compound & space group & case & method & remark & result & observed \\
\hline
Co2MgSi & Immm & - & PBEsol+DMFT & - & long-time d-shell moment in the paramagnet (maximum over sites) 0.150 μ_B; largest instantaneous d-shell magnetic moment 1.307 μ_B; effective mass enhancement 1.410 & - \\
ZrSe3 (zirconium triselenide) & P2_1/m & point defect Ir_Se (site 3 of 3), on 1 of 24 sublattice sites & PBEsol & doubtful: it includes the strain energy of another functional's geometry & energy of substitution 4.08 eV & - \\
CdHg2Te3 & I-4m2 & point defect Au_Hg, on 1 of 10 sublattice sites & r2SCAN & - & a 4.629 Å; c-axis length 19.55 Å; average bond length at the dopant site (4 nearest neighbors) 2.725 Å; relative change in mean atomic volume -1.463 % & - \\
Hf2Ti3MoSi4 & Pm & - & r2SCAN & - & Hf–neighbour distance averaged over the 4 closest atoms 2.673 Å; Ti–neighbour distance averaged over the 4 closest atoms 2.606 Å & - \\
beta-trilithium tantalate & C2/c & point defect Sn_Ta, on 1 of 4 sublattice sites & r2SCAN & - & M_tot per cell 1 μ_B; maximum local spin moment 0.358 μ_B & - \\
RbCrSe2 & P-3m1 & (11-20) slab, film thickness 7.6 Å & mBEEF & doubtful: it includes the strain energy of another functional's geometry & γ_surf 0.37 J m⁻² & - \\
NiAl4 & I4/mmm & (110) slab, film thickness 7.8 Å & MACE-MPA-0 (machine-learned potential) & - & γ_surf 1.14 J m⁻² & - \\
InAl3As4 & P-4m2 & neutral In-on-As antisite (site 2 of 5), 32-atom cell, from the pure elements & PBEsol & - & formation enthalpy 2.48 eV & - \\
Sc4TaP4N & Immm & - & r2SCAN & - & heat of formation -1.43 eV atom⁻¹ & - \\
Li2UBr6 & P-31c & 2D sheet, 2L & rVV10 & not the ground state & mean nearest-neighbour distance 2.773 Å; thickness excluding van der Waals radii 9.481 Å; mean interlayer d-spacing 6.314 Å & - \\
AlIn2Ga5As7Sb & Pm & - & PBEsol & - & heat of formation -0.23 eV atom⁻¹ & - \\
Pt3Cu2 & P4/m & - & MACE-MPA-0 (machine-learned potential) & without LO-TO splitting & maximum zone-center phonon frequency (no LO-TO splitting) 190 cm⁻¹ & - \\
Ti2RhCuAl8 & P4/mmm & point defect Si_Al (next to 5 Al, 2 Rh and 2 Ti), on 1 of 16 sublattice sites & HSE06 & - & energy of substitution -0.36 eV & - \\
Hf6NiSi2 & P-62m & point defect Ge_Si, on 1 of 6 sublattice sites & r2SCAN & - & average DOS within approximately ±0.4 eV of the Fermi level 0.799 states/eV per atom & - \\
La4NiPt3Sn2 & Cm & - & r2SCAN & - & cell volume per atom 24.7 Å³ per atom & - \\
RbReO4 & I41/a & (001) surface, 16.2 Å film & r2SCAN & - & EA 3.13 eV & - \\
Cs2Pt2NiSe4 & Fmmm & - & PBEsol+U & - & electron effective mass m* 0.60 m_0 & - \\
PtPd5Cu6 & Cmmm & - & PET-OMat-S (machine-learned potential) & - & heat of formation -0.13 eV atom⁻¹ & - \\
MgSc2InN & P4/mmm & point defect Sc_Mg×, calculated in a cell of 30 atoms & PBEsol & - & average DOS within approximately ±0.4 eV of the Fermi level 0.278 states/eV per atom & - \\
Ac2MnNiO6 & C2/m & - & DD-RSH-CAM & - & theoretical largest energy gap near the Fermi level 2.734 eV; theoretical E_LUMO − E_HOMO 2.734 eV; maximum local spin moment 3.083 μ_B & - \\
KNa2Ag3P2 & R-3m & point defect Pb_Ag, on 1 of 12 sublattice sites & HSE06 & - & theoretical largest energy gap near the Fermi level 0.498 eV; theoretical E_LUMO − E_HOMO 0.000 eV & - \\
Ti2Rh & I4/mmm & (110) slab, film thickness 10.7 Å & HSE06 & - & average DOS within approximately ±0.2 eV of the Fermi level 0.640 states/eV per atom & - \\
BaCo2Ga9 & P6/mmm & neutral Ga vacancy (2-fold site), 24-atom cell, from the pure elements & PBEsol & - & formation enthalpy 1.84 eV & - \\
Co3Ga2Al & P4/mmm & (110) slab, film thickness 6.0 Å & r2SCAN & - & mean nearest-neighbour distance 2.416 Å; distance between the top and bottom atomic planes of the slab 4.358 Å; minimum interatomic distance 2.366 Å & - \\
Hg3Zn5S5Se3 & P3m1 & point defect V_Se× (next to 4 Zn), calculated in a cell of 48 atoms & r2SCAN & - & average outward relaxation of the first-neighbor shell around the defect -0.145 Å; maximum displacement of a host atom from its unrelaxed position 0.849 Å & - \\
ScNiGe & Pnma & (010) slab, film thickness 8.1 Å & SCAN+rVV10 & - & E_vac − E_F 4.08 eV & - \\
YScGa & - & (100) surface slab, thickness t ≈ 8 Å (ordered-cell indices), Cd substitution at the outermost Ga sites & SG4 & - & E_vac − E_F 3.55 eV & - \\
In4GaAl3Sb8 & R3m & point defect Pb_In (site 1 of 2), on 1 of 8 sublattice sites & r²SCAN+SOC & doubtful: it includes the strain energy of another functional's geometry & energy of substitution 1.21 eV & - \\
Zr5AgIn4 & P4/mmm & (110) surface, 8.8 Å film & HSE06 & - & theoretical VBM–CBM gap 0.00 eV & - \\
PuRh3 & Pm-3m & neutral Pu vacancy, 32-atom cell & LDA+SOC & - & average DOS within approximately ±0.4 eV of the Fermi level 1.870 states/eV per atom; M_tot per cell 18.81 μ_B; maximum local spin moment 3.323 μ_B; maximum absolute local orbital moment 2.755 μ_B & - \\
MoPt3Pd3 & P63/m & (0001) surface, 6.7 Å film & r2SCAN & - & γ_surf 1.82 J m⁻² & - \\
Ag3PS4 (silver orthothiophosphate) & Pmn2_1 & - & vdW-DF3-opt2 & - & theoretical largest energy gap near the Fermi level 0.937 eV; theoretical E_LUMO − E_HOMO 0.937 eV & band gap 2.43 eV (powder, diffuse reflectance) \\